formula, space group, case, functional, remark, result, observed
cubic La2 Ni1 O6 Ti1, Fm-3m, -, DFT-PBEsol, not the ground state, largest spin moment on one atom 1.505 μB, "La2 Ni1 O6 Ti1 (P21/c): ordered moment = 2.05 μB (for Ni, 1.5 K, neutron powder diffraction)"
trigonal Cd1 Te2 Zn1, P3m1, at 1.5 GPa, bond-order (force field), without LO-TO splitting, highest zone-center phonon 234 cm⁻¹, -
rhombohedral Li1 Mo1 Se2, R-3m, -, DFT-PBEsol, doubtful: it relaxed to a cell whose proportions differ from the given one's by over 8%, volume 17.1 Å³ per atom, -
BaNi2As2O8, R-3, -, CHGNet 0.3.0 (machine-learned potential), -, volume 13.6 Å³ per atom, volume = 12.82 Å³/atom (diffraction)
tetragonal Cu1 Ga2 Ru1, P4/mmm, at 6 GPa, DFT (LDA), -, density of states within about 0.2 eV of the Fermi level 0.297 states/eV per atom; mean Fermi velocity 6.594 10⁵ m/s, -
orthorhombic Al3 As2 Ga1 Sb2, Cmm2, +1.2% biaxial strain in the (001) plane, DFT (LDA), -, volume 25.5 Å³ per atom, -
SnSi2Ge3, I-4m2, +1% biaxial strain in the (001) plane, GFN1-xTB (tight binding), -, "energy relative to the unstrained cell 1.463 meV/atom; mean in-plane stress, positive in tension 0.944 GPa", -
orthorhombic manganese orthostannate (Mn2SnO4), Imma, -, PBE+U, -, largest spin moment on one atom 4.600 μB, -
TaWMoNi, F-43m, -, MACE-MPA-0 (machine-learned potential), -, formation energy 0.05 eV per atom, -
trigonal Al1 As3 In2, P3m1, -, DFT-PBEsol, -, density 5.064 g/cm³; mean distance to the nearest neighbour 2.540 Å; lattice constant a 4.205 Å; lattice constant c 10.31 Å; mean distance from the As site to its 4 nearest neighbours 2.577 Å, -
As4SeS, Pc, -, DFT (LDA), doubtful, density of states within about 0.4 eV of the Fermi level 0.349 states/eV per atom, -
chalcopyrite ZnGeP2, I-42d, -, mBJ, -, calculated band gap 1.91 eV, "band gap = 2.2 eV (chalcopyrite, 298 K)"
FeB-type titanium monosilicide, Pnma, +0.5% uniaxial strain along [010], PET-OMat-S (machine-learned potential), without LO-TO splitting, highest zone-center phonon 438 cm⁻¹, -
tetragonal Nb1 Ru2 Ta1, P4/mmm, "+3% biaxial strain in the (100) plane, other dimensions held", DFT-PBE, -, density of states within about 0.2 eV of the Fermi level 0.877 states/eV per atom, -
LiAgTaNbO6, R3, "+2% uniaxial strain along [1-100], other dimensions held", DFT-PBEsol, -, "energy relative to the unstrained cell 2.442 meV/atom; uniaxial stress, positive in tension 3.809 GPa", -
orthorhombic Ni2 O8 Sm3 Sr1, Amm2, -, PBE+U, -, volume 12.7 Å³ per atom, -
Ag2SeP, R-3m, at 2.5 GPa, DFT-PBEsol, -, change in volume -2.335 %, -
rhombohedral Cd5 Se1 Te4, R3m, -1.2% biaxial strain in the (0001) plane, bond-order (force field), -, volume 32.2 Å³ per atom, -
Cd1 Cl4 Zn1, -, "two-dimensional structure, +2% biaxial strain in its plane", DFT-HSE06, -, calculated band gap 5.39 eV, -
rhombohedral Al7 As5 P2, R3m, -, DFT-PBE, -, calculated smallest direct gap 1.954 eV, -
tetragonal As1 In2 P1, P-4m2, -, PET-OMAD-S (machine-learned potential), -, lowest optical phonon at the zone centre (negative if imaginary) 58.44 cm⁻¹, -
MnFe2Co, R-3m, +1% uniaxial strain along [11-20], MEAM (force field), -, "energy relative to the unstrained cell 0.537 meV/atom; uniaxial stress, positive in tension 1.426 GPa", -
tetragonal Co1 Mo1 Ni1, I4mm, -, MACE-MPA-0 (machine-learned potential), -, shear modulus (Hill average) 68.15 GPa; Young's modulus (Hill average) 182.0 GPa; elastic constant C11 314.3 GPa; elastic constant C12 101.1 GPa; elastic constant C13 153.9 GPa; elastic constant C33 218.2 GPa, -
Ti2PdNiSi4, Pm, -, DFT-PBEsol, -, volume 14.1 Å³ per atom, -
monoclinic Cr1 P4 W1, Cm, -, MACE-MPA-0 (machine-learned potential), -, lowest optical phonon at the zone centre (negative if imaginary) 125.0 cm⁻¹, -
tetragonal Co1 Ge2 Pt3 Si2, P4mm, -, PET-OMat-S (machine-learned potential), without LO-TO splitting, highest zone-center phonon 329 cm⁻¹, -
trigonal Cu1 Mg1 O2, P3m1, -, SevenNet-0 (machine-learned potential), -, formation energy -1.54 eV per atom, -
nickel (Ni), -, -, DFT (LDA), -, magnetic moment 0.56 μB per atom, saturation moment per atom = 0.6 μB (fcc)
L12 Fe3Ni, Pm-3m, +1% uniaxial strain along [001], EAM (force field), -, volume 10.6 Å³ per atom, -
tetragonal zirconium dioxide, -, -, AM05, -, volume 11.1 Å³ per atom, volume = 11.16 Å³/atom (diffraction)
hexagonal Hf1 Mo1 N2, P-6m2, -, PET-MAD-S 1.6 (machine-learned potential), -, formation energy -1.07 eV per atom, -
orthorhombic O9 Pb3 Ti2 Zr1, Cmm2, at 5 GPa, r2SCAN+rVV10, -, volume 12.8 Å³ per atom, -